Relaxed structures from a DFT study of interstitial Ni in HfSiO4 (I41/amd)

They can include metastable forms and reference structures, such as a clean host or a free molecule. Learned potentials proposed many of the starting structures, and made any amorphous part.

A periodic cell (Hf16NiO64Si16, charge -2), relaxed in HSE06 with forces of up to 0.13 eV/Å left:
97
Lattice="6.5812 -6.5812 5.9708 6.5812 6.5812 5.9708 -6.5812 -6.5812 5.9708" pbc="T T T"
Ni 1.445 -0.177 2.338
O 1.376 -2.086 2.746
O -1.204 -1.708 2.655
Si 0.09 -1.496 3.656
Hf 3.231 1.677 3.78
O 3.409 -2.852 4.142
O 3.322 -0.416 4.175
O -0.014 -2.767 4.798
O -0.004 -0.398 4.892
Hf -0.038 -4.843 5.205
Si 3.336 -1.647 5.222
O 4.375 -4.78 5.527
O -4.541 -4.985 5.623
O 2.011 -4.924 5.644
O 4.498 1.649 5.645
O -2.12 -4.931 5.656
O 2.086 1.623 5.708
O 2.115 -1.665 6.288
O 4.533 -1.645 6.318
Si -3.354 -4.959 6.723
Si 3.257 -4.922 6.688
Hf 0.009 -1.618 6.674
Si 3.313 1.637 6.747
Hf 6.569 5.061 6.734
Hf 6.603 -1.713 6.751
O 5.939 -6.051 6.852
O -0.03 -6.125 7.135
O 6.648 -3.776 7.145
O -0.024 -3.702 7.128
O 6.536 2.856 7.082
O 6.578 0.421 7.151
O -3.261 -6.201 7.786
O 3.259 -6.15 7.754
O -3.321 -3.749 7.799
O 3.291 -3.728 7.783
O 3.325 0.422 7.817
O 3.294 2.854 7.811
Hf -3.207 -8.338 8.197
Hf 3.336 -8.23 8.206
Si 6.665 -5.151 8.18
Si -0.015 -4.914 8.214
Hf 3.308 -1.66 8.205
Si 6.562 1.673 8.186
O -1.154 -8.214 8.628
O 1.256 -8.212 8.635
O 1.238 -1.659 8.597
O -1.203 -1.635 8.616
O 5.383 -1.646 8.631
O 7.811 -1.63 8.66
O 5.389 -4.957 9.283
O -1.228 -4.916 9.288
O 1.22 -4.931 9.265
O 5.355 1.682 9.284
O 7.779 1.678 9.265
O 7.771 -4.528 9.494
Si 0.047 -8.209 9.716
Hf 3.347 -4.95 9.67
Si 0.026 -1.658 9.677
Si 6.582 -1.604 9.722
Hf 3.268 1.637 9.723
Hf 9.842 1.659 9.683
O 3.281 -9.452 10.13
O 3.317 -7.027 10.113
O 3.322 -2.875 10.098
O 9.922 -2.835 10.118
O 3.303 -0.452 10.124
O 9.881 -0.414 10.128
O 0.012 -2.872 10.732
O 0.061 -0.434 10.728
O 0.012 -9.423 10.786
O 0.025 -7.001 10.788
O 6.582 -0.36 10.763
O 6.498 -2.759 10.851
Hf -0.094 -11.512 11.207
Si 3.299 -8.237 11.195
Hf 0.002 -4.915 11.196
Hf 6.59 -4.869 11.175
Si 3.298 -1.675 11.189
Si 9.876 -1.631 11.196
O 2.083 -4.956 11.599
O 4.503 -4.96 11.592
O 2.085 -1.727 12.246
O 2.084 -8.234 12.271
O 4.495 -8.242 12.286
O 4.512 -1.66 12.269
O 11.066 -1.68 12.277
O 8.651 -1.646 12.254
Si 3.298 -4.99 12.663
Hf 6.59 -1.603 12.691
O 6.585 -6.142 13.13
O 6.576 -3.697 13.114
O 3.277 -6.193 13.747
O 3.363 -3.793 13.747
Hf 3.304 -8.249 14.181
Si 6.584 -4.922 14.179
O 5.361 -4.94 15.246
O 7.807 -4.914 15.232

A periodic cell (Hf16NiO64Si16, charge -3, net moment 1 μB), relaxed in HSE06 with forces of up to 0.11 eV/Å left:
97
Lattice="6.5812 -6.5812 5.9708 6.5812 6.5812 5.9708 -6.5812 -6.5812 5.9708" pbc="T T T"
Ni 1.746 0.188 1.858
O 1.227 -1.65 2.646
O -1.204 -1.644 2.651
Hf 3.254 1.636 3.632
Si 0.006 -1.616 3.729
O 3.301 -2.855 4.148
O 3.389 -0.431 4.172
O -0.007 -2.841 4.801
O 0.023 -0.417 4.812
Hf -0.065 -4.941 5.247
Si 3.301 -1.652 5.223
O -2.148 -5.034 5.593
O 2.052 -4.897 5.614
O 4.471 -4.911 5.618
O -4.502 -4.829 5.553
O 2.048 1.573 5.697
O 4.518 1.58 5.758
O 2.07 -1.66 6.286
O 4.492 -1.682 6.327
Si 3.259 -4.947 6.689
Hf -0.022 -1.692 6.718
Hf 6.576 -1.672 6.728
Si 3.267 1.601 6.748
Hf 6.586 4.927 6.682
Si -3.321 -5.173 6.849
O 6.404 -6.152 7.028
O 0.162 -6.175 7.072
O -0.196 -3.784 7.122
O 6.573 -3.731 7.135
O 6.555 2.85 7.146
O 6.598 0.399 7.169
O -3.299 -3.702 7.735
O 3.266 -6.174 7.753
O 3.242 -3.751 7.786
O 3.251 0.393 7.836
O 3.263 2.839 7.806
O -2.062 -5.837 7.952
Hf 3.311 -8.257 8.198
Hf -3.175 -8.138 8.181
Si -0.367 -5.051 8.21
Hf 3.278 -1.666 8.216
Si 6.561 1.633 8.213
Si 6.718 -4.932 8.272
O -1.124 -8.272 8.608
O 1.192 -1.724 8.596
O 7.775 -1.659 8.636
O -1.229 -1.644 8.631
O 5.351 -1.65 8.627
O 1.269 -8.25 8.655
O 1.057 -5.044 9.235
O 5.373 -5 9.265
O 5.346 1.639 9.283
O 7.776 1.673 9.281
O 7.697 -4.401 9.528
O -1.212 -4.534 9.552
Si 0.048 -8.23 9.713
Hf 3.217 -4.967 9.651
Si -0.005 -1.66 9.691
Si 6.556 -1.644 9.708
Hf 9.849 1.664 9.685
Hf 3.258 1.632 9.768
O 3.337 -9.425 10.1
O 3.287 -7.018 10.107
O 3.329 -2.897 10.085
O 9.855 -2.837 10.103
O 3.219 -0.491 10.117
O 9.857 -0.415 10.13
O 0.027 -0.417 10.722
O 6.601 -0.4 10.736
O 0.001 -9.436 10.787
O -0.035 -7.022 10.785
O 0.041 -2.806 10.827
O 6.423 -2.771 10.864
Hf 0.02 -11.511 11.2
Si 3.29 -8.23 11.187
Hf -0.03 -4.907 11.191
Hf 6.554 -4.887 11.2
Si 3.267 -1.702 11.192
Si 9.863 -1.647 11.18
O 2.064 -4.941 11.579
O 4.471 -4.944 11.597
O 2.064 -8.219 12.246
O 2.049 -1.898 12.211
O 4.5 -8.201 12.259
O 8.655 -1.681 12.26
O 11.075 -1.671 12.257
O 4.49 -1.614 12.263
Si 3.265 -4.935 12.68
Hf 6.591 -1.615 12.681
O 6.539 -6.191 13.129
O 6.566 -3.738 13.104
O 3.253 -6.16 13.749
O 3.295 -3.729 13.765
Hf 3.273 -8.29 14.171
Si 6.554 -4.957 14.174
O 7.773 -4.938 15.229
O 5.348 -4.932 15.254

A periodic cell (Hf16NiO64Si16, charge -4), relaxed in HSE06 with forces of up to 0.19 eV/Å left:
97
Lattice="6.5812 -6.5812 5.9708 6.5812 6.5812 5.9708 -6.5812 -6.5812 5.9708" pbc="T T T"
Ni 1.736 0.199 1.911
O 1.242 -1.662 2.633
O -1.197 -1.628 2.655
Hf 3.184 1.644 3.63
Si 0.024 -1.58 3.718
O 3.294 -2.86 4.153
O 3.394 -0.425 4.172
O 0.002 -2.823 4.788
O 0.026 -0.409 4.837
Hf -0.071 -4.929 5.239
Si 3.306 -1.649 5.214
O -4.503 -4.831 5.547
O -2.148 -5.051 5.584
O 2.041 -4.897 5.621
O 4.458 -4.898 5.611
O 2.053 1.558 5.699
O 4.532 1.574 5.788
O 2.076 -1.658 6.282
O 4.495 -1.686 6.326
Si 3.255 -4.948 6.687
Hf -0.016 -1.685 6.707
Hf 6.576 -1.691 6.734
Hf 6.615 4.956 6.663
Si -3.334 -5.244 6.84
Si 3.271 1.595 6.753
O 6.366 -6.175 6.96
O 0.152 -6.165 7.073
O -0.218 -3.783 7.117
O 6.557 2.85 7.143
O 6.585 -3.741 7.155
O 6.605 0.394 7.173
O -3.307 -3.724 7.721
O 3.267 -6.176 7.753
O 3.244 -3.754 7.784
O 3.245 0.386 7.842
O 3.254 2.838 7.804
O -2.069 -5.847 7.957
Hf -3.182 -8.124 8.15
Hf 3.324 -8.262 8.19
Si -0.392 -5.049 8.217
Hf 3.282 -1.671 8.209
Si 6.561 1.636 8.207
Si 6.817 -4.939 8.335
O -1.12 -8.266 8.608
O 1.196 -1.754 8.583
O -1.228 -1.645 8.614
O 5.357 -1.645 8.627
O 7.778 -1.637 8.643
O 1.277 -8.25 8.662
O 1.044 -5.035 9.232
O 5.398 -4.992 9.285
O 5.342 1.642 9.277
O 7.775 1.679 9.279
Hf 3.246 -4.969 9.648
O -1.238 -4.544 9.559
O 7.683 -4.192 9.601
Si 0.05 -8.233 9.719
Si -0.005 -1.673 9.672
Si 6.557 -1.643 9.717
Hf 9.848 1.669 9.683
Hf 3.251 1.626 9.768
O 3.344 -9.429 10.097
O 3.295 -7.023 10.105
O 3.361 -2.898 10.067
O 9.881 -2.826 10.098
O 3.204 -0.502 10.116
O 9.864 -0.405 10.138
O 0.06 -0.419 10.678
O 6.611 -0.385 10.732
O -0.002 -9.44 10.792
O -0.03 -7.025 10.789
O 0.013 -2.809 10.813
O 6.343 -2.729 10.904
Hf 0.015 -11.525 11.223
Si 3.291 -8.236 11.184
Hf -0.041 -4.905 11.189
Hf 6.557 -4.854 11.205
Si 3.261 -1.714 11.192
Si 9.87 -1.642 11.18
O 2.068 -4.958 11.566
O 4.472 -4.945 11.602
O 2.066 -8.229 12.243
O 2.047 -2.033 12.171
O 4.5 -8.208 12.254
O 8.652 -1.684 12.253
O 11.076 -1.676 12.262
O 4.482 -1.605 12.266
Si 3.259 -4.944 12.678
Hf 6.585 -1.601 12.693
O 6.545 -6.192 13.142
O 6.568 -3.735 13.111
O 3.25 -6.174 13.742
O 3.299 -3.744 13.767
Hf 3.274 -8.314 14.168
Si 6.556 -4.957 14.182
O 7.777 -4.926 15.228
O 5.345 -4.934 15.254

A periodic cell (Hf16NiO64Si16, charge +4), relaxed in DD-RSH-CAM with forces of up to 0.12 eV/Å left:
97
Lattice="6.5812 -6.5812 5.9708 6.5812 6.5812 5.9708 -6.5812 -6.5812 5.9708" pbc="T T T"
Ni 1.643 0.147 1.498
O -1.161 -1.679 2.626
O 1.285 -1.319 2.623
Si 0.009 -1.545 3.73
Hf 3.413 1.671 3.794
O 3.356 -0.454 4.149
O 3.316 -2.869 4.183
O 0.108 -2.798 4.733
O -0.012 -0.361 4.815
Hf 0.029 -4.917 5.197
Si 3.307 -1.637 5.255
O -2.134 -4.878 5.546
O 2.07 1.642 5.543
O 4.502 1.673 5.633
O 4.462 -4.977 5.654
O 2.071 -4.941 5.662
O -4.636 -5.205 6.176
O 2.092 -1.632 6.309
O 4.506 -1.643 6.324
Hf 6.375 4.777 6.608
Hf 0.009 -1.642 6.724
Hf 6.576 -1.634 6.737
Si 3.253 1.654 6.661
Si -3.128 -4.874 6.754
Si 3.264 -4.93 6.75
O -0.043 -6.13 7.113
O -0.012 -3.73 7.104
O 6.404 -3.75 7.087
O 6.592 0.431 7.125
O 6.649 2.837 7.129
O 6.461 -6.219 7.168
O 3.268 0.458 7.746
O 3.26 2.858 7.741
O -3.175 -6.22 7.769
O 3.329 -6.13 7.825
O 3.299 -3.731 7.835
O -3.118 -3.75 7.852
Hf 3.268 -8.204 8.232
Si 0.022 -4.93 8.188
Si 6.415 -4.874 8.185
Hf 3.277 -1.643 8.212
Si 6.617 1.622 8.198
Hf -3.088 -8.387 8.333
O 1.239 -8.197 8.628
O 7.765 -1.698 8.621
O -1.219 -1.644 8.614
O 1.194 -1.632 8.629
O -1.132 -8.257 8.654
O 5.351 -1.664 8.657
O 7.923 -5.204 8.762
O 5.401 1.665 9.245
O -1.176 -4.976 9.284
O 1.215 -4.94 9.275
O 7.795 1.622 9.296
O 5.421 -4.877 9.393
Hf 3.371 1.665 9.541
Si 0.077 -8.237 9.73
Hf 3.257 -4.919 9.743
Si 6.569 -1.664 9.714
Si -0.021 -1.637 9.684
Hf 9.841 1.593 9.731
O 3.252 -9.462 10.12
O 3.311 -7.03 10.126
O 9.818 -2.867 10.123
O 9.838 -0.456 10.114
O 3.301 -0.362 10.124
O 3.179 -2.798 10.204
O 0.05 -9.449 10.786
O 0.03 -7.037 10.794
O -0.03 -2.869 10.756
O 6.616 -2.881 10.791
O -0.072 -0.454 10.789
O 6.557 -0.449 10.783
Hf -0.126 -11.49 11.144
Si 3.299 -8.244 11.196
Hf 0.027 -4.989 11.177
Si 9.791 -1.655 11.179
Si 3.277 -1.545 11.209
Hf 6.495 -4.918 11.37
O 2.072 -4.959 11.614
O 4.465 -4.916 11.664
O 2.103 -8.279 12.289
O 4.517 -8.245 12.252
O 4.447 -1.679 12.313
O 10.999 -1.676 12.256
O 8.629 -1.616 12.281
O 2 -1.318 12.314
Si 3.25 -4.959 12.711
Hf 6.6 -1.622 12.681
O 6.6 -6.123 13.164
O 6.608 -3.723 13.168
O 3.276 -6.15 13.785
O 3.218 -3.744 13.78
Hf 3.292 -8.215 14.169
Si 6.614 -4.927 14.248
O 5.365 -4.907 15.276
O 7.798 -4.94 15.365

A periodic cell (Hf16NiO64Si16, charge +4), relaxed in DD-RSH-CAM with forces of up to 0.11 eV/Å left:
97
Lattice="6.5812 -6.5812 5.9708 6.5812 6.5812 5.9708 -6.5812 -6.5812 5.9708" pbc="T T T"
Ni 1.643 0.148 1.499
O -1.166 -1.683 2.631
O 1.276 -1.374 2.641
Si 0.008 -1.564 3.734
Hf 3.429 1.677 3.8
O 3.353 -0.449 4.143
O 3.317 -2.868 4.179
O 0.089 -2.809 4.749
O -0.015 -0.371 4.814
Hf 0.03 -4.922 5.197
Si 3.305 -1.635 5.249
O -2.126 -4.87 5.542
O 2.074 1.639 5.544
O 4.453 -4.975 5.648
O 4.505 1.672 5.638
O 2.066 -4.942 5.661
O -4.614 -5.153 6.139
O 2.091 -1.631 6.306
O 4.504 -1.641 6.32
Hf 6.386 4.774 6.617
Si 3.257 -4.933 6.747
Hf 0.007 -1.645 6.727
Hf 6.576 -1.63 6.736
Si 3.254 1.653 6.664
Si -3.103 -4.859 6.761
O -0.041 -6.132 7.116
O -0.013 -3.732 7.109
O 6.397 -3.738 7.079
O 6.594 0.43 7.123
O 6.644 2.831 7.127
O 6.428 -6.192 7.168
O 3.267 0.456 7.748
O 3.259 2.855 7.745
O -3.142 -6.193 7.77
O 3.328 -6.132 7.823
O 3.299 -3.733 7.828
O -3.111 -3.738 7.859
Hf 3.27 -8.207 8.23
Si 0.029 -4.932 8.191
Si 6.389 -4.858 8.179
Hf 3.279 -1.647 8.212
Si 6.614 1.62 8.197
Hf -3.102 -8.389 8.322
O -1.139 -8.255 8.65
O 1.236 -8.198 8.627
O 7.767 -1.702 8.621
O -1.218 -1.641 8.618
O 1.196 -1.631 8.632
O 5.353 -1.662 8.654
O 7.901 -5.153 8.8
O 5.399 1.662 9.244
O -1.166 -4.974 9.29
O 1.22 -4.941 9.278
O 7.794 1.624 9.293
O 5.412 -4.869 9.397
Hf 3.37 1.658 9.544
Si 0.071 -8.234 9.725
Hf 3.257 -4.921 9.741
Si 6.57 -1.665 9.712
Si -0.019 -1.634 9.688
Hf 9.836 1.595 9.73
O 3.252 -9.464 10.119
O 3.307 -7.031 10.127
O 9.825 -2.866 10.128
O 9.839 -0.454 10.117
O 3.302 -0.372 10.126
O 3.197 -2.808 10.19
O 0.043 -9.446 10.781
O 0.028 -7.035 10.793
O -0.03 -2.867 10.759
O 6.616 -2.883 10.79
O -0.067 -0.449 10.795
O 6.56 -0.45 10.781
Hf -0.143 -11.486 11.138
Si 3.298 -8.246 11.197
Hf 0.032 -4.986 11.18
Si 9.797 -1.653 11.184
Si 3.279 -1.564 11.206
Hf 6.497 -4.923 11.365
O 2.074 -4.957 11.615
O 4.468 -4.92 11.665
O 2.101 -8.283 12.289
O 4.514 -8.243 12.256
O 4.453 -1.682 12.309
O 11.006 -1.673 12.259
O 8.632 -1.617 12.282
O 2.01 -1.373 12.298
Si 3.253 -4.961 12.712
Hf 6.6 -1.625 12.676
O 6.601 -6.124 13.161
O 6.609 -3.726 13.164
O 3.273 -6.151 13.785
O 3.223 -3.75 13.783
Hf 3.292 -8.21 14.175
Si 6.614 -4.928 14.245
O 5.363 -4.908 15.272
O 7.794 -4.941 15.365

A periodic cell (Hf16NiO64Si16, charge +3, net moment 1 μB), relaxed in DD-RSH-CAM with forces of up to 0.21 eV/Å left:
97
Lattice="6.5812 -6.5812 5.9708 6.5812 6.5812 5.9708 -6.5812 -6.5812 5.9708" pbc="T T T"
Ni 1.645 0.218 1.505
O -1.181 -1.686 2.647
O 1.248 -1.413 2.64
Si 0.012 -1.577 3.736
Hf 3.374 1.686 3.79
O 3.333 -0.439 4.14
O 3.313 -2.855 4.176
O 0.076 -2.811 4.771
O -0.017 -0.381 4.815
Hf 0.034 -4.914 5.21
Si 3.301 -1.623 5.245
O -2.094 -4.86 5.562
O 2.075 1.651 5.581
O 4.498 1.674 5.643
O 4.478 -4.958 5.658
O 2.085 -4.933 5.663
O -4.598 -5.082 6.03
O 2.09 -1.623 6.308
O 4.501 -1.625 6.317
Si 3.279 -4.926 6.749
Si -3.149 -4.83 6.725
Hf 0.008 -1.637 6.732
Hf 6.576 -1.622 6.735
Si 3.265 1.659 6.688
Hf 6.429 4.803 6.653
O -0.032 -6.126 7.125
O -0.006 -3.723 7.124
O 6.424 -3.716 7.106
O 6.592 0.439 7.131
O 6.632 2.839 7.137
O 6.464 -6.167 7.196
O -3.174 -6.167 7.755
O 3.321 -6.126 7.826
O -3.133 -3.716 7.844
O 3.296 -3.723 7.827
O 3.274 0.461 7.77
O 3.27 2.861 7.77
Hf 3.273 -8.205 8.234
Si 0.012 -4.925 8.202
Si 6.439 -4.829 8.227
Hf 3.283 -1.638 8.218
Si 6.609 1.627 8.209
Hf -3.139 -8.36 8.297
O 1.228 -8.198 8.633
O 7.774 -1.671 8.628
O -1.211 -1.625 8.633
O 1.201 -1.624 8.642
O -1.155 -8.243 8.65
O 5.361 -1.648 8.655
O 7.887 -5.08 8.923
O -1.188 -4.957 9.293
O 1.205 -4.933 9.288
O 7.797 1.635 9.299
O 5.395 1.659 9.256
O 5.383 -4.86 9.388
Hf 3.352 1.658 9.592
Si 0.053 -8.224 9.724
Hf 3.257 -4.913 9.741
Si 6.577 -1.651 9.716
Si -0.011 -1.624 9.705
Hf 9.856 1.612 9.736
O 3.253 -9.453 10.137
O 3.304 -7.024 10.131
O 9.836 -2.851 10.136
O 3.307 -0.381 10.136
O 9.852 -0.44 10.131
O 3.214 -2.811 10.179
O 0.036 -9.432 10.786
O 0.02 -7.022 10.791
O -0.023 -2.855 10.775
O 6.619 -2.871 10.785
O -0.042 -0.439 10.811
O 6.568 -0.442 10.791
Hf -0.085 -11.477 11.161
Si 3.295 -8.232 11.206
Hf 0.016 -4.969 11.185
Si 3.278 -1.578 11.215
Si 9.818 -1.642 11.197
Hf 6.52 -4.922 11.329
O 2.075 -4.947 11.623
O 4.477 -4.923 11.665
O 2.097 -8.252 12.294
O 4.51 -8.23 12.267
O 4.471 -1.685 12.304
O 11.027 -1.662 12.271
O 8.643 -1.616 12.288
O 2.042 -1.415 12.31
Si 3.262 -4.955 12.712
Hf 6.599 -1.624 12.686
O 6.598 -6.12 13.152
O 6.602 -3.721 13.152
O 3.28 -6.142 13.791
O 3.239 -3.742 13.784
Hf 3.295 -8.203 14.188
Si 6.607 -4.922 14.234
O 5.373 -4.907 15.278
O 7.797 -4.93 15.341

A periodic cell (Hf16NiO64Si16, charge +2, net moment 2 μB), relaxed in DD-RSH-CAM with forces of up to 0.16 eV/Å left:
97
Lattice="6.5812 -6.5812 5.9708 6.5812 6.5812 5.9708 -6.5812 -6.5812 5.9708" pbc="T T T"
Ni 1.645 0.164 1.507
O 1.232 -1.484 2.645
O -1.195 -1.689 2.653
Si 0.007 -1.602 3.735
Hf 3.354 1.676 3.765
O 3.323 -0.442 4.14
O 3.312 -2.849 4.171
O 0.057 -2.823 4.785
O -0.021 -0.398 4.808
Hf 0.026 -4.916 5.214
Si 3.297 -1.626 5.245
O 4.472 -4.925 5.638
O -2.069 -4.847 5.575
O 2.082 1.649 5.598
O 4.495 1.667 5.648
O 2.081 -4.934 5.659
O -4.543 -5.052 5.921
O 2.086 -1.626 6.308
O 4.5 -1.625 6.316
Si 3.282 -4.924 6.739
Si -3.148 -4.849 6.732
Hf 0.002 -1.635 6.727
Hf 6.581 -1.623 6.732
Si 3.271 1.655 6.705
Hf 6.434 4.825 6.667
O -0.022 -6.13 7.137
O -0.002 -3.72 7.135
O 6.469 -3.701 7.119
O 6.588 0.443 7.132
O 6.607 2.843 7.135
O 6.361 -6.127 7.166
O -3.071 -6.128 7.785
O 3.312 -6.129 7.813
O -3.18 -3.7 7.832
O 3.292 -3.721 7.817
O 3.275 0.457 7.788
O 3.269 2.858 7.785
Hf 3.275 -8.21 8.239
Si 0.008 -4.924 8.21
Si 6.437 -4.849 8.219
Hf 3.287 -1.636 8.222
Si 6.594 1.634 8.212
Hf -3.142 -8.339 8.284
O 1.229 -8.202 8.635
O -1.209 -1.625 8.636
O 1.203 -1.626 8.643
O 7.778 -1.648 8.631
O -1.155 -8.255 8.651
O 5.365 -1.643 8.651
O 7.831 -5.052 9.034
O -1.181 -4.924 9.312
O 1.209 -4.933 9.29
O 7.791 1.645 9.294
O 5.381 1.655 9.262
O 5.358 -4.845 9.376
Hf 3.325 1.657 9.648
Si 0.052 -8.226 9.726
Hf 3.263 -4.918 9.74
Si -0.007 -1.626 9.707
Si 6.578 -1.644 9.714
Hf 9.861 1.623 9.73
O 3.254 -9.443 10.14
O 3.302 -7.019 10.131
O 9.837 -2.848 10.13
O 3.311 -0.399 10.142
O 9.856 -0.438 10.134
O 3.233 -2.823 10.165
O 0.035 -9.431 10.791
O 0.014 -7.019 10.786
O 6.618 -2.861 10.783
O -0.022 -2.85 10.781
O -0.033 -0.442 10.812
O 6.57 -0.438 10.791
Hf -0.062 -11.485 11.183
Si 3.293 -8.225 11.207
Hf 0.012 -4.96 11.19
Si 3.283 -1.602 11.215
Si 9.82 -1.645 11.196
Hf 6.547 -4.927 11.274
O 2.08 -4.937 11.629
O 4.492 -4.926 11.66
O 2.093 -8.229 12.29
O 4.507 -8.224 12.27
O 4.485 -1.688 12.296
O 11.026 -1.673 12.272
O 8.643 -1.621 12.287
O 2.058 -1.483 12.306
Si 3.278 -4.948 12.71
Hf 6.596 -1.63 12.687
O 6.598 -6.124 13.134
O 6.605 -3.724 13.135
O 3.284 -6.138 13.79
O 3.264 -3.738 13.785
Hf 3.292 -8.204 14.183
Si 6.601 -4.925 14.217
O 5.376 -4.915 15.273
O 7.792 -4.933 15.322

A periodic cell (Hf16NiO64Si16, charge +1, net moment 1 μB), relaxed in DD-RSH-CAM:
97
Lattice="6.5812 -6.5812 5.9708 6.5812 6.5812 5.9708 -6.5812 -6.5812 5.9708" pbc="T T T"
O 1.214 -1.539 2.628
O -1.203 -1.685 2.653
Si 0.005 -1.614 3.724
Hf 3.312 1.674 3.761
O 3.292 -2.839 4.147
O 3.3 -0.432 4.13
O 0.051 -2.827 4.785
O -0.021 -0.412 4.799
Hf 0.027 -4.914 5.211
Si 3.292 -1.625 5.224
O -2.053 -4.852 5.594
O 2.084 -4.933 5.638
O 4.476 -4.907 5.622
O 2.09 1.65 5.634
O 4.494 1.655 5.644
O -4.489 -4.988 5.749
O 2.088 -1.621 6.296
O 4.499 -1.63 6.293
Si 3.284 -4.927 6.718
Si -3.179 -4.85 6.717
Hf 0.004 -1.628 6.717
Hf 6.584 -1.625 6.722
Si 3.287 1.652 6.719
Hf 6.49 4.857 6.678
O -0.012 -6.123 7.133
O -0.001 -3.713 7.132
O 6.554 -3.703 7.125
O 6.586 0.444 7.126
O 6.582 2.841 7.127
O 6.335 -6.101 7.164
Ni -4.953 -6.429 7.254
O -3.096 -6.109 7.772
O 3.299 -6.133 7.79
O -3.244 -3.696 7.815
O 3.285 -3.721 7.785
O 3.289 0.449 7.798
O 3.282 2.856 7.795
Hf -3.204 -8.302 8.237
Hf 3.282 -8.217 8.22
Si -0.001 -4.918 8.207
Si 6.506 -4.862 8.233
Hf 3.292 -1.644 8.206
Si 6.584 1.638 8.205
O -1.179 -8.236 8.635
O 1.218 -8.207 8.627
O -1.206 -1.613 8.627
O 1.209 -1.63 8.636
O 5.376 -1.631 8.628
O 7.786 -1.633 8.63
O -1.199 -4.917 9.295
O 1.202 -4.926 9.284
O 5.344 -4.856 9.327
O 7.76 -4.924 9.266
O 5.379 1.65 9.269
O 7.791 1.655 9.276
Si 0.026 -8.217 9.707
Hf 3.275 -4.93 9.709
Si -0.002 -1.625 9.701
Si 6.581 -1.628 9.704
Hf 3.306 1.645 9.679
Hf 9.867 1.64 9.708
O 3.262 -9.438 10.13
O 3.3 -7.022 10.117
O 3.299 -2.849 10.104
O 9.855 -2.841 10.125
O 3.296 -0.43 10.145
O 9.867 -0.43 10.126
O 0.017 -9.422 10.776
O 0.009 -7.012 10.776
O -0.033 -2.846 10.767
O 6.588 -2.829 10.786
O -0.004 -0.434 10.801
O 6.577 -0.42 10.776
Hf -0.055 -11.48 11.177
Si 3.292 -8.224 11.197
Hf 0.004 -4.941 11.181
Hf 6.573 -4.913 11.214
Si 3.302 -1.662 11.19
Si 9.842 -1.638 11.193
O 2.084 -4.929 11.616
O 4.494 -4.932 11.629
O 2.091 -8.217 12.277
O 4.503 -8.227 12.264
O 2.085 -1.723 12.258
O 4.497 -1.665 12.279
O 11.043 -1.661 12.269
O 8.651 -1.627 12.274
Si 3.289 -4.942 12.69
Hf 6.591 -1.627 12.682
O 6.597 -6.126 13.113
O 6.598 -3.717 13.116
O 3.287 -6.137 13.771
O 3.298 -3.745 13.779
Hf 3.292 -8.201 14.184
Si 6.597 -4.924 14.188
O 5.382 -4.921 15.259
O 7.787 -4.929 15.288

A periodic cell (Hf16NiO64Si16, charge -1, net moment 1 μB), relaxed in DD-RSH-CAM with forces of up to 0.15 eV/Å left:
97
Lattice="6.5812 -6.5812 5.9708 6.5812 6.5812 5.9708 -6.5812 -6.5812 5.9708" pbc="T T T"
O -1.2 -1.763 2.638
O 1.223 -1.665 2.653
Si 0.005 -1.632 3.717
Hf 3.247 1.622 3.713
O 3.316 -2.853 4.131
O 3.309 -0.454 4.146
O 0.01 -2.834 4.803
O -0.031 -0.424 4.791
Hf 0.014 -4.916 5.219
Si 3.307 -1.66 5.22
O 4.467 -4.961 5.587
O -4.45 -4.929 5.609
O 2.083 -4.871 5.601
O 2.125 1.627 5.639
O 4.529 1.614 5.639
O -2.064 -4.941 5.652
O 2.096 -1.656 6.279
O 4.501 -1.675 6.309
Hf 6.696 4.886 6.647
Si -3.281 -4.954 6.716
Si 3.271 -4.946 6.696
Hf 6.59 -1.7 6.741
Hf 0.01 -1.642 6.691
Si 3.331 1.601 6.708
O 6.833 -6.212 6.993
O 0.028 -6.137 7.136
O 6.573 -3.76 7.141
O 0.017 -3.731 7.132
O 6.59 0.4 7.145
O 6.622 2.811 7.104
Ni 4.942 -6.429 7.661
O 2.982 -6.226 7.682
O -3.277 -6.168 7.779
O -3.307 -3.755 7.798
O 3.284 -3.752 7.781
O 3.311 0.404 7.79
O 3.309 2.802 7.792
Hf -3.27 -8.252 8.207
Hf 3.229 -8.327 8.24
Si 0.028 -4.934 8.221
Hf 3.311 -1.676 8.214
Si 6.595 1.622 8.194
Si 6.329 -4.896 8.334
O -1.207 -8.24 8.637
O -1.196 -1.678 8.606
O 1.223 -1.672 8.593
O 7.809 -1.665 8.629
O 1.19 -8.279 8.651
O 5.402 -1.635 8.667
O -1.203 -4.955 9.27
O 7.715 -4.995 9.299
O 1.224 -4.934 9.301
O 7.796 1.648 9.27
O 5.386 1.653 9.271
O 5.479 -4.223 9.62
Si -0.017 -8.264 9.723
Hf 3.477 -4.951 9.651
Si 0.02 -1.683 9.663
Si 6.627 -1.632 9.731
Hf 3.311 1.611 9.71
Hf 9.884 1.633 9.693
O 3.279 -9.459 10.127
O 3.307 -7.057 10.09
O 3.27 -2.86 10.102
O 9.916 -2.872 10.131
O 3.318 -0.457 10.127
O 9.849 -0.465 10.132
O 0.03 -0.474 10.713
O -0.001 -9.466 10.792
O -0.001 -7.058 10.786
O 0.03 -2.875 10.754
O 6.604 -0.387 10.763
O 6.806 -2.727 10.906
Hf 0.044 -11.561 11.231
Si 3.296 -8.24 11.191
Hf 0.046 -4.977 11.168
Hf 6.618 -4.854 11.226
Si 3.346 -1.679 11.181
Si 9.895 -1.667 11.205
O 2.1 -4.983 11.625
O 4.518 -5.029 11.654
O 4.551 -1.675 12.25
O 2.093 -8.241 12.266
O 4.497 -8.249 12.266
O 2.154 -1.701 12.265
O 8.718 -1.724 12.307
O 11.121 -1.597 12.267
Si 3.294 -4.982 12.691
Hf 6.622 -1.623 12.704
O 6.616 -6.161 13.125
O 6.6 -3.736 13.136
O 3.287 -6.175 13.784
O 3.314 -3.759 13.756
Hf 3.301 -8.25 14.183
Si 6.598 -4.958 14.196
O 5.389 -4.966 15.255
O 7.813 -4.95 15.259
